HgGa2SnP4 [I-4] | DFT-r2SCAN | electronic permittivity by r2SCAN 11.34
Mg$_{24}$HgZn$_{7}$O$_{32}$ [P$\bar{4}$2m, no. 111] | DFT-r2SCAN | electronic permittivity by r2SCAN 3.52
AlTe [P63/mmc] | DFT-r2SCAN | electronic permittivity by r2SCAN 6.65
TiNF [Pmmn, no. 59] | DFT-r2SCAN | electronic permittivity by r2SCAN 7.34
LiCu2PS4 [Pmn21] | DFT-r2SCAN | electronic permittivity by r2SCAN 6.71
CuC$_{2}$N$_{3}$ [Cmcm, no. 63] | DFT-r2SCAN | electronic permittivity by r2SCAN 4.40
LiBaSb [P63/mmc] | DFT-r2SCAN | electronic permittivity by r2SCAN 8.48
1T-ZrS2 [P-3m1] | DFT-r2SCAN | electronic permittivity by r2SCAN 8.09 [observed: electronic permittivity 9.23 (in the basal plane, infrared reflectivity)]
Ca$_{3}$CdSe$_{4}$ [Pm$\bar{3}$m, no. 221] | DFT-r2SCAN | electronic permittivity by r2SCAN 7.41
Al4Si33C36 [P3m1] | DFT-r2SCAN | electronic permittivity by r2SCAN 6.75
AgIn$_{3}$As$_{2}$Se$_{2}$ [P$\bar{4}$m2, no. 115] | DFT-r2SCAN | electronic permittivity by r2SCAN 11.59
Cu$_{3}$ZnGa$_{2}$Si$_{5}$AsP$_{12}$ [I$\bar{4}$, no. 82] | DFT-r2SCAN | electronic permittivity by r2SCAN 12.23
berlinite (AlPO$_{4}$) | DFT-r2SCAN | electronic permittivity by r2SCAN 2.36 [observed: electronic permittivity 2.32 (in the basal plane, optical value quoted from Weber's handbook)]
Tl$_{2}$CdO$_{2}$ [P6$_{3}$mc, no. 186] | DFT-r2SCAN | electronic permittivity by r2SCAN 7.75
Ga$_{5}$Al$_{3}$SiO$_{14}$ [R3, no. 146] | DFT-r2SCAN | electronic permittivity by r2SCAN 3.36
Sb$_{2}$Si$_{2}$O$_{7}$ [P$\bar{1}$, no. 2] | DFT-r2SCAN | electronic permittivity by r2SCAN 3.40
GaAlO$_{3}$ [R$\bar{3}$, no. 148] | DFT-r2SCAN | electronic permittivity by r2SCAN 3.50
MgAl$_{2}$Te$_{4}$ [I$\bar{4}$, no. 82] | DFT-r2SCAN | electronic permittivity by r2SCAN 6.35
Na$_{2}$MgHfTe$_{4}$ [P2/m, no. 10] | DFT-r2SCAN | electronic permittivity by r2SCAN 8.57
Ca$_{3}$CdZnAs$_{2}$Se$_{2}$ [R3m, no. 160] | DFT-r2SCAN | electronic permittivity by r2SCAN 7.68
Ca$_{2}$WTeO$_{8}$ [P2, no. 3] | DFT-r2SCAN | electronic permittivity by r2SCAN 3.69
P$_{3}$N$_{3}$F$_{6}$ [Pnma, no. 62] | DFT-r2SCAN | electronic permittivity by r2SCAN 2.14
BiZn$_{2}$O$_{3}$(OH)$_{3}$ [P2$_{1}$/m, no. 11] | DFT-r2SCAN | electronic permittivity by r2SCAN 3.95
SnGe$_{2}$O$_{6}$ [P4$_{2}$/mnm, no. 136] | DFT-r2SCAN | electronic permittivity by r2SCAN 4.09
Cu$_{2}$GaBTe$_{4}$ [I$\bar{4}$, no. 82] | DFT-r2SCAN | electronic permittivity by r2SCAN 11.27
Na$_{5}$InO$_{4}$ [Pmmn, no. 59] | DFT-r2SCAN | electronic permittivity by r2SCAN 2.92
Cu$_{2}$MgTiO$_{4}$ [C2/m, no. 12] | DFT-r2SCAN | electronic permittivity by r2SCAN 6.94
CdAl3Sb3Se [R3m] | DFT-r2SCAN | electronic permittivity by r2SCAN 9.68
VO(AsO$_{4}$) [P4/n, no. 85] | DFT-r2SCAN | electronic permittivity by r2SCAN 4.57
Zr8O15 [Pmm2] | DFT-r2SCAN | electronic permittivity by r2SCAN 6.16
Sr3Mg4ON4 [P2/m] | DFT-r2SCAN | electronic permittivity by r2SCAN 5.13
La$_{2}$SmO$_{3}$I$_{3}$ [Cmme, no. 67] | DFT-r2SCAN | electronic permittivity by r2SCAN 4.28